| compound | space group | system | method | remark | result | measured |
|---|---|---|---|---|---|---|
| MoReS4 | P-6m2 | - | rev-vdW-DF2 | - | formation energy from the elements -0.7 eV/atom | - |
| Hf<sub>2</sub>ZrS<sub>2</sub>Se<sub>4</sub> | - | two-dimensional crystal | HSE06@PBE | - | theoretical minimum vertical band gap 1.659 eV | - |
| In<sub>3</sub>Al<sub>2</sub>P<sub>2</sub>As<sub>3</sub> | R3m, No. 160 | - | GFN1-xTB (tight binding) | - | volume per atom 24 A^3/atom | - |
| CuPt-ordered InGaSb2 | R3m | - | DFT (PBE) | without LO-TO splitting | ω<sub>max</sub>(Γ) 196 1/cm | - |
| MnCr<sub>2</sub>Se<sub>2</sub>O<sub>10</sub> | C2/m, No. 12 | - | PBE+U | - | lattice parameter a 8.943 Å; unit-cell edge length b 5.932 Å; length of lattice vector c 8.057 Å; β (conventional cell) 105.8 deg | - |
| wurtzite ZnS | P63mc | +0.75% biaxial strain in the (10-10) plane | DFT (PBEsol) | without LO-TO splitting | ω<sub>max</sub>(Γ) 331 1/cm | unstrained ZnS (F-43m): highest zone-centre phonon 277.5 cm⁻¹ (16 K, Raman scattering) |
| HfSnO4 | Cmmm | +1.6% biaxial strain in the (100) plane, other dimensions held | DFT (PBE) | - | hole effective mass m<sub>h</sub>* harmonically averaged over directions 1.810 mₑ; ΔE vs. the undeformed cell 9.715 meV per atom; ⟨σ<sub>∥</sub>⟩ (tension positive) 7.767 GPa | - |
| CsAuBr2Cl | Cm | - | HSEsol | doubtful: the step to a band edge, which was taken from another method's bands, may not hold here | theoretical bandgap energy 0.6 eV | - |
| Ta<sub>3</sub>Se<sub>4</sub> | C2/m, No. 12 | - | PET-OMat-S (machine-learned potential) | - | formation energy from the elements -0.6 eV/atom | - |
| Cs<sub>2</sub>GeSnCl<sub>6</sub> | P4/mmm, No. 123 | - | PET-OMAD-S (machine-learned potential) | without LO-TO splitting | ω<sub>max</sub>(Γ) 234 1/cm | - |
| InBNSb | P3m1, No. 156 | - | PBE+D4 | - | volume per atom 17 A^3/atom | - |
| CsSrBr<sub>3</sub> | P1, No. 1 | - | DFT (PBE) | - | CBM effective mass 0.37 mₑ | - |
| β-Sn<sub>3</sub>N<sub>4</sub> | P6<sub>3</sub>/m, No. 176 | relaxed from P63 | DFT (PBE) | - | energy relative to the P63/m phase 0.00 meV per atom | - |
| MoSe2 | - | sheet, +2.25% biaxial strain in its plane | DFT (r2SCAN) | - | electron affinity χ 4.4 eV | - |
| Sc2InGaN4 | Cmmm | - | SevenNet-l3i5 (machine-learned potential) | - | bulk modulus K 186 GPa | - |
| rutile HfO<sub>2</sub> | - | (001) biaxial strain, ε = +1.5% | HSE06@PBE | - | theoretical minimum vertical band gap 5.602 eV | unstrained HfO2 (monoclinic, P21/c): smallest direct gap 5.61 eV (powder, 300 K, diffuse reflectance) |
| Co<sub>2</sub>Pd | P-3m1, No. 164 | +1.5% [0001] uniaxial strain | DFT (PBE) | - | avg. transverse strain ε<sub>T</sub> -0.336 % | - |
| CaF2-type NiSi<sub>2</sub> | - | -3% strain along the [001] axis, no transverse cell relaxation | DFT (PBEsol) | - | theoretical bandgap energy 0.0 eV | - |
| Pb<sub>4</sub>S<sub>2</sub>SeTe | Pm, No. 6 | (100) biaxial strain, ε = +2.25% | PBE0@PBE | - | theoretical bandgap energy 1.0 eV | - |
| GaSb | F-43m | on the lattice of InSb | LAK | - | bulk modulus K 21 GPa | unstrained GaSb (cubic, F-43m): bulk modulus 56.35 GPa (298 K) |
| chalcopyrite CuGaSe2 | I-42d | +0.8% biaxial strain in the (001) plane | DFT (LDA) | - | ΔE vs. the undeformed cell 0.766 meV per atom; ⟨σ<sub>∥</sub>⟩ (tension positive) 0.717 GPa | - |
| InAlSe3 | P63/mmc | - | DFT (r2SCAN) | doubtful: so small a gap may close between the k-points | theoretical bandgap energy 0.1 eV | - |
| WC-type NbN | P-6m2 | - | PET-OMAD-S (machine-learned potential) | - | Hill-averaged shear modulus G<sub>H</sub> 186.9 GPa; Hill-averaged Young's modulus 463.3 GPa; elastic stiffness coefficient c<sub>11</sub> 514.5 GPa; elastic stiffness coefficient c<sub>12</sub> 173.2 GPa; elastic stiffness coefficient c<sub>13</sub> 156.4 GPa; elastic stiffness coefficient c<sub>33</sub> 679.1 GPa | NbN (hexagonal): Young's modulus 480 GPa; NbN (phase not stated): shear modulus 156 GPa (isotropic average) |
| ordered NbSe<sub>1.5</sub>S<sub>0.5</sub> | - | two-dimensional crystal, ε<sub>biax</sub> = +1.5% in plane | DFT (PBE) | - | N(E) within ~0.2 eV of E<sub>F</sub> 0.858 states/eV per atom; ΔE vs. the undeformed cell 5.461 meV per atom; average in-plane stress σ<sub>2D</sub> (+ tensile, − compressive) 1.729 N/m | - |